First-principles data

Compound, Space group, Case, Theory, Remark, Result, measured
ideal beta-cristobalite GeO2, -, -, r2SCAN meta-GGA, -, computed bandgap energy 3.25 eV, "GeO2 (rutile, P42/mnm): band gap 4.6 eV (single crystal, spectroscopic ellipsometry)"
orthorhombic Ti2SiGe, Pmma, +2% biaxial strain in the (010) plane, SCAN, doubtful, E(ε) − E(0) 7.601 meV/atom, -
orthorhombic Ti2SrBaO6, Amm2, +1% uniaxial strain along [100], r2SCAN meta-GGA, -, computed bandgap energy 2.39 eV, "Ba0.5Sr0.5TiO3 (alloy, Pm-3m): optical gap 3.2 eV (film, spin-coated at 8000 rpm on Si, annealed at 850 C, Tauc plot from reflectance)"
rhombohedral ScCuF4, R-3m, -, DFT (PBEsol), -, computed bandgap energy 0.68 eV, -